DFT results

vanadium(III) oxychloride [Pmmn], -1.6% biaxial strain in the (001) plane by r2SCAN+D3(BJ) => magnetization M 0.67 μ_B/atom
InGaO3 [R-3] by HSE06@PBE => computed smallest direct gap 3.171 eV [lab value: InGaO3 (β-Ga2O3 type, C2/m): band gap 3.3 eV (approximate)]
Nb [Im-3m], +1% biaxial strain in the (001) plane by DFT (r2SCAN) => computed band gap 0.00 eV [lab value: unstrained Nb (Im-3m): band gap 0 eV (a metal, no gap)]
ordered LuGa0.5Al0.5O3 [Cm] by SevenNet-l3i5 (machine-learned potential) => bulk modulus 116 GPa
Pt2GeSi [P4/mmm], at 2 GPa by PW91 => computed band gap 0.00 eV
SrBaMg4Sb4 [P2/m] by PET-OMat-S (machine-learned potential) => lowest optical-branch frequency at the BZ center (negative for an imaginary mode) 62.70 cm⁻¹
Sc2InN3 [P-3m1] by DFT (PBE) => a-axis length 3.246 angstrom, c-axis length 15.82 angstrom, ρ 5.677 g/cc, average nearest-neighbor distance 2.282 angstrom, shortest N nearest-neighbour distance 2.252 angstrom, longest N bond length in the first coordination shell 2.332 angstrom
ordered GeZr0.5Hf0.5O3 [P4/mmm] by DFT (PBE) => lowest optical-branch frequency at the BZ center (negative for an imaginary mode) -228.1 cm⁻¹
ordered Na0.5Li0.5BaP [P-62m] by DFT (PBE) => hole effective mass (harmonic mean over directions) 0.312 m₀
corundum-type chromia, +2% biaxial strain in the (10-10) plane by DFT (PBEsol) (remark: doubtful) => hole effective mass (harmonic mean over directions) 3.345 m₀
In2GaBSb4 [R3m] by DFT (PBE) => ρ 5.478 g/cc, average nearest-neighbor distance 2.598 angstrom, a-axis length 4.380 angstrom, c-axis length 43.63 angstrom, avg. NN distance at the B site (4 neighbors) 2.529 angstrom
CuVOTe [P4/nmm] by MS2 => computed band gap 0.00 eV
CoWP [Pnma], +1% uniaxial strain along [010] by CHGNet 0.3.0 (machine-learned potential) (remark: doubtful: it relaxed to a cell whose proportions differ from the given one's by over 8%) => atomic volume 12.3 Å³ per atom
ordered Hf0.5Ti0.5WO4 [Cmm2], +1.5% biaxial strain in the (001) plane, other dimensions held by DFT (LDA) => computed band gap 0.00 eV
TaSe2 [P63/mmc] by PBE+D3(BJ) => D(E) averaged from about 0.2 eV below to about 0.2 eV above E_F 0.816 states/eV per atom, direction-averaged Drude plasma frequency 2.833 eV, intraband plasma frequency ω_p (E ∥ ab) 3.347 eV, Drude plasma frequency for light polarized along c 1.296 eV, direction-averaged ρλ 17.34 10⁻¹⁶ Ω m², ρλ perpendicular to the c-axis 12.39 10⁻¹⁶ Ω m² [lab value: plasma energy 0.746 eV (single crystal, along c, polarised reflectivity)]
SnPbGe2 [P-4m2], -1% biaxial strain in the (110) plane by DFT (PBEsol) => a-axis length 4.389 angstrom, c-axis length 6.148 angstrom, ρ 6.607 g/cc, average nearest-neighbor distance 2.667 angstrom, shortest Pb nearest-neighbour distance 2.705 angstrom, longest Pb bond length in the first coordination shell 2.705 angstrom